WRe7 in Pmmm, +1.5% uniaxial strain along [100] | GGA-PBEsol | a-axis length 2.795 Å | lattice parameter b 5.495 Å | length of lattice vector c 7.744 Å | density 20.77 g cm⁻³ | mean NN distance 2.725 Å | distance from tungsten to the closest atom in its first coordination shell 2.747 Å
AgTe₂Se in I4/mmm, no. 139 | LDA (remark: doubtful) | N(E) within ~0.2 eV of EF 0.501 states/eV per atom
Hf₃TiO₈ in I4̄2m, no. 121 | GGA-PBE | CBM effective mass 3.00 mₑ
Ga₅P₃Sb₂ in R3m, no. 160 | SCAN | average volume per atom 23 Å3/atom
Co₃PtSiGe in Pm, no. 6 | GGA-PBE | net spin moment 0.3 μB/atom
K₂ClBr in R3̄m, no. 166, -2% biaxial strain in the (0001) plane | GGA-PBEsol | lowest optical phonon frequency at Γ (imaginary shown as negative) 88.11 cm-1 | average ε∞ 2.533
Al₃GaS₆ in R3, no. 146 | MACE-MPA-0 (machine-learned potential) | average volume per atom 18 Å3/atom
VNbSiN in R3m, no. 160, at 1.5 GPa | GGA-PBE | N(E) within ~0.2 eV of EF 0.904 states/eV per atom | mean carrier speed at the Fermi energy 3.090 10⁵ m/s
In₄Se₃S in P3m1, no. 156 | PET-MAD-S 1.6+D3(BJ) (machine-learned potential) | average volume per atom 28 Å3/atom
ScInO₃ in R3c, no. 161 | GGA-PBE | hole effective mass (harmonic mean over directions) 1.802 mₑ | G_Hill 66.99 GPa | E_VRH 176.3 GPa | elastic stiffness c11 273.6 GPa | elastic stiffness c12 137.5 GPa
Ga3AlAs4 in Pm | HSE | theoretical band-gap energy 1.2 eV; vs experiment: Ga0.75Al0.25As (alloy, F-43m): band gap = 1.81 eV (film, 300 K, direct, reflectivity)
LiBaBi in P6̄m2, no. 187 | GGA-PBEsol | density 5.996 g cm⁻³ | mean NN distance 3.098 Å | a-axis length 4.856 Å | length of lattice vector c 4.790 Å | mean distance d_avg of the 3 nearest atoms from the Bi site 2.804 Å
Dy₄FeNi₂Si₁₂ in Pmm2, no. 25 | GGA-PBE | formation energy per atom -0.6 eV atom⁻¹
Pt₂AgZn in Pmmm, no. 47, -1% biaxial strain in the (100) plane | GGA-PBEsol | lowest optical phonon frequency at Γ (imaginary shown as negative) 79.42 cm-1
anti-CdI2-type disilver fluoride | WC | N(E) within ~0.2 eV of EF 0.130 states/eV per atom
ScBiMn₂O₆ in R3, no. 146, +2.4% uniaxial strain along [0001] | GGA-PBEsol | highest spin moment of any atom 4.006 μ_B | E(ε) − E(0) 2.245 meV per atom | uniaxial stress (tension positive) 2.922 GPa
paraelectric lithium metatantalate | LDA | density 7.691 g cm⁻³ | mean NN distance 1.931 Å | a-axis length 5.109 Å | mean distance d_avg of the 6 nearest atoms from the Ta site 1.960 Å; vs experiment: a = 5.22, c = 13.763 Å (trigonal); LiTaO3 (R3c): density = 7450 kg/m³ (single crystal, trigonal 3m)
ZrMoN₂ in P4/mmm, no. 123, on the lattice of ZrHfN2 | MACE-MPA-0 (machine-learned potential) | elastic stiffness c44 61.54 GPa | Poisson's ratio (Hill) 0.317 | longitudinal acoustic velocity (polycrystalline average) 6.421 km s⁻¹ | transverse sound velocity vt of the polycrystalline aggregate 3.323 km s⁻¹ | Debye temperature from elastic wave velocities 484.5 K
MgGeAs2 in Pna21 | r²SCAN (remark: doubtful: the k-points may have missed a band edge, or a crossing of bands) | CBM effective mass 0.12 mₑ
MnZn3 in P4/mmm, +2.25% biaxial strain in the (100) plane, other dimensions held | GGA-PBE | N(E) within ~0.4 eV of EF 0.455 states/eV per atom | highest spin moment of any atom 2.922 μ_B | ⟨σ∥⟩ (tension positive) 4.583 GPa; vs experiment: unstrained MnZn3 (α): ordered moment = 2.5 μB (for Mn, neutron diffraction)
AgHg2InSe4 in Cm | r²SCAN | formation energy per atom -0.4 eV atom⁻¹
In₂AlB₃N₆ in P3m1, no. 156 | r²SCAN+D3(BJ) | theoretical band-gap energy 0.0 eV
CoSnO3 in R-3 | GGA-PBE (remark: not the ground state) | average volume per atom 12 Å3/atom
RuFeS₄ in P2/m, no. 10, +1% biaxial strain in the (010) plane | GGA-PBEsol | a-axis length 4.500 Å | lattice parameter b 3.432 Å | length of lattice vector c 5.532 Å | density 5.541 g cm⁻³ | mean NN distance 2.250 Å | distance from iron to the closest atom in its first coordination shell 2.229 Å
trigonal elemental selenium in P3₂21, no. 154, +3.6% biaxial strain in the (11-20) plane, other dimensions held | PBE+D3 | theoretical lowest direct bandgap 0.408 eV; vs experiment: unstrained Se (P3221): smallest direct gap = 1.95 eV (at an unstated temperature)
Ni3Se2 in R32, on the lattice of Ni3S2 | GGA-PBE | mean NN distance 2.256 Å | mean distance d_avg of the 6 nearest atoms from the Se site 2.308 Å
Si₂CGe in P3m1, no. 156, -3.6% uniaxial strain along [0001], other dimensions held | r²SCAN | mean NN distance 2.011 Å | distance from carbon to the closest atom in its first coordination shell 1.877 Å | d_max from C to its first coordination shell 2.052 Å
TaNbN₂ in Imm2, no. 44 | r²SCAN | theoretical lowest direct bandgap 0.883 eV
Ga₅AlN₅P in Cm, no. 8 | SevenNet-l3i5 (machine-learned potential) | Debye temperature from elastic wave velocities 505.1 K
Sr₂HfTiO₆ in Fm3̄m, no. 225, -3.6% uniaxial strain along [001] | GGA-PBE | average volume per atom 13 Å3/atom
Ho₃Ni₃Sb₄ in I4̄3d, no. 220 | GGA-PBE | average volume per atom 21 Å3/atom
NaAsSe₂ in R3̄m, no. 166 | PET-OMat-S (machine-learned potential) | lowest optical phonon frequency at Γ (imaginary shown as negative) 61.61 cm-1